Computed values

Measurements on unstrained AuAgTe4 (P2/c) find a volume of 27.76 Å³/atom (diffraction). When AuAgTe4 in P2/c (-0.75% uniaxial strain along [010]) is calculated with r²SCAN, the cell volume per atom is 29.3 A^3/atom.